{"formula": "trigonal ordered Mg0.5Zn0.5O", "sg": "P3m1", "case": "ordered, space group P3m1, 17% unlike pairs", "xc": "rigid-ion Morse (force field)", "energy relative to the P3m1 order with 33% unlike pairs [meV/atom]": 0.168}
{"formula": "monoclinic yttrium gallium aluminum nitride (YGa2AlN4)", "sg": "Cm", "xc": "DFT-PBE", "calculated smallest direct gap [eV]": 1.940}
{"formula": "rhombohedral CuCrNI", "sg": "R3m", "case": "under 4 GPa pressure", "xc": "DFT (LDA)", "remark": "not the ground state", "density of states within about 0.2 eV of the Fermi level [states/eV per atom]": 0.648, "mean Fermi velocity [10⁵ m/s]": 2.235, "spin polarisation near the Fermi level [%]": 52.13, "largest spin moment on one atom [μB]": 2.625}
{"formula": "monoclinic Cs4SnTeS3", "sg": "Cc", "xc": "DFT-PBEsol", "formation energy [eV/atom]": -1.0}
{"formula": "orthorhombic cesium rubidium chromium oxide (CsRbCrO3)", "sg": "Cmce", "xc": "PBE+U", "magnetic moment [μB/atom]": 0.0}
{"formula": "PbFCl-type BaFI", "case": "under uniaxial strain of -0.8% in the [100] direction", "xc": "HSE06@PBE", "calculated band gap [eV]": 4.8}
{"formula": "β-Mg3As2", "sg": "P-3m1", "xc": "BLYP+D3(BJ)", "shear modulus (Hill average) [GPa]": 32.41, "Young's modulus (Hill average) [GPa]": 83.21, "elastic constant C11 [GPa]": 116.5, "elastic constant C12 [GPa]": 56.72, "elastic constant C13 [GPa]": 30.77}
{"formula": "trigonal GeSi2C3", "sg": "P3m1", "xc": "DFT-r2SCAN", "density of states within about 0.2 eV of the Fermi level [states/eV per atom]": 0.211}
{"formula": "orthorhombic ordered AlP0.8As0.2", "sg": "Imm2", "case": "under uniaxial strain of -1% in the [100] direction", "xc": "PET-MAD-S 1.6 (machine-learned potential)", "volume [Å³/atom]": 21}
{"formula": "cubic AsTe", "sg": "Fm-3m", "xc": "DFT-r2SCAN", "lattice constant a [Å]": 5.899, "density [g/cm³]": 6.552, "mean distance to the nearest neighbour [Å]": 2.950, "shortest distance from Te to another atom [Å]": 2.950}
{"formula": "orthorhombic H3AlO3", "sg": "P212121", "case": "under biaxial strain of +2% in the (001) plane", "xc": "MACE-MPA-0 (machine-learned potential)", "energy relative to the unstrained cell [meV/atom]": 4.064, "mean in-plane stress, positive in tension [GPa]": 4.471}
{"formula": "Ni", "xc": "MACE-MPA-0 (machine-learned potential)", "bulk modulus [GPa]": 216, "measured": "bulk modulus 176 GPa (fcc, polycrystal)"}
{"formula": "iron chloride (FeCl2)", "case": "2D sheet", "xc": "DFT-r2SCAN", "density of states within about 0.2 eV of the Fermi level [states/eV per atom]": 0.751, "spin polarisation near the Fermi level [%]": -100, "largest spin moment on one atom [μB]": 3.574}
{"formula": "monoclinic GaAlB2N4", "sg": "Cm", "case": "under biaxial strain of +2.4% in the (001) plane", "xc": "HSE06@PBE", "calculated smallest direct gap [eV]": 5.342}
{"formula": "hexagonal BaScGeH", "sg": "P-6m2", "xc": "DFT-r2SCAN", "remark": "doubtful: the gap is so narrow that the bands may be crossed or inverted", "calculated band gap [eV]": 0.1}
{"formula": "NbTaC2", "sg": "P-6m2", "xc": "DFT-PBE", "formation energy [eV/atom]": -0.5}
{"formula": "trigonal cadmium bismuth telluride (CdBi4Te7)", "sg": "P-3m1", "case": "under 4 GPa pressure", "xc": "GFN1-xTB (tight binding)", "volume [Å³/atom]": 29}
{"formula": "cubic intermetallic LiPdGa2", "sg": "Fm-3m", "case": "under biaxial strain of +0.8% in the (001) plane", "xc": "DFT-PBEsol", "remark": "without LO-TO splitting", "highest zone-center phonon [cm-1]": 367}
{"formula": "monoclinic niobium tungsten titanium oxide (NbWTi2O8)", "sg": "Cm", "xc": "PET-MAD-S 1.6 (machine-learned potential)", "volume [Å³/atom]": 12}
{"formula": "trigonal Re4S3Se3Te2", "sg": "P3m1", "xc": "rev-vdW-DF2", "density [g/cm³]": 9.064, "mean distance to the nearest neighbour [Å]": 2.509, "lattice constant a [Å]": 3.299, "lattice constant c [Å]": 25.92, "mean distance from the Re site to its 6 nearest neighbours [Å]": 2.538}
{"formula": "monoclinic LiPSe2", "sg": "Cc", "case": "in the LiAsSe2 lattice", "xc": "DFT-r2SCAN", "remark": "doubtful", "hole mass (harmonic mean over directions) [m_e]": 0.620}
{"formula": "hexagonal intermetallic TiCu", "sg": "P63/mmc", "xc": "DFT-r2SCAN", "remark": "doubtful", "formation energy [eV/atom]": 0.3, "measured": "TiCu (P4/nmm): formation enthalpy -22.2 kJ/mol (powder, calorimetry)"}
{"formula": "rhombohedral indium gallium oxide (InGaO3)", "sg": "R-3", "xc": "DFT-HSE06", "calculated band gap [eV]": 3.1, "measured": "InGaO3 (β-Ga2O3 type, C2/m): band gap 3.3 eV (approximate)"}
{"formula": "AlBP2", "sg": "C2/m", "xc": "PET-OMAD-S (machine-learned potential)", "remark": "doubtful: it includes the strain energy of another functional's geometry", "formation energy [eV/atom]": -0.2}
{"formula": "orthorhombic ordered GeS0.5Se0.5", "sg": "Pmn21", "case": "under biaxial strain of +1.5% in the (010) plane", "xc": "rev-vdW-DF2", "remark": "doubtful", "electron effective mass [m_e]": 0.27}
{"formula": "rhombohedral In2Al3P2As3", "sg": "R3m", "case": "under 8 GPa pressure", "xc": "PBEsol+D3", "volume [Å³/atom]": 22}
{"formula": "B2NSb", "sg": "P-6m2", "xc": "rev-vdW-DF2", "density [g/cm³]": 4.245, "mean distance to the nearest neighbour [Å]": 1.941, "lattice constant a [Å]": 3.361, "mean distance from the Sb site to its 3 nearest neighbours [Å]": 1.941}
{"formula": "rhombohedral intermetallic CoAg", "sg": "R-3m", "xc": "DFT-PBE", "density [g/cm³]": 9.516, "mean distance to the nearest neighbour [Å]": 2.710, "lattice constant a [Å]": 2.710, "lattice constant c [Å]": 13.73, "shortest distance from Ag to another atom [Å]": 2.710}
{"formula": "FePt2Ni", "sg": "P4/mmm", "case": "+2% uniaxial strain along [001], other dimensions held", "xc": "SevenNet-0 (machine-learned potential)", "energy relative to the unstrained cell [meV/atom]": 3.636, "uniaxial stress, positive in tension [GPa]": 4.355}
{"formula": "rhombohedral InScB2S6", "sg": "R-3", "xc": "revTPSS", "hole mass (harmonic mean over directions) [m_e]": 0.640}
{"formula": "hexagonal indium gallium antimonide (In6GaSb)", "sg": "P-6m2", "xc": "r2SCAN+SOC", "remark": "doubtful: it includes the strain energy of another functional's geometry", "formation energy [eV/atom]": 0.1}
{"formula": "monoclinic scandium indium aluminum nitride (Sc2In3AlN6)", "sg": "Cm", "xc": "DFT-PBE", "calculated smallest direct gap [eV]": 1.278}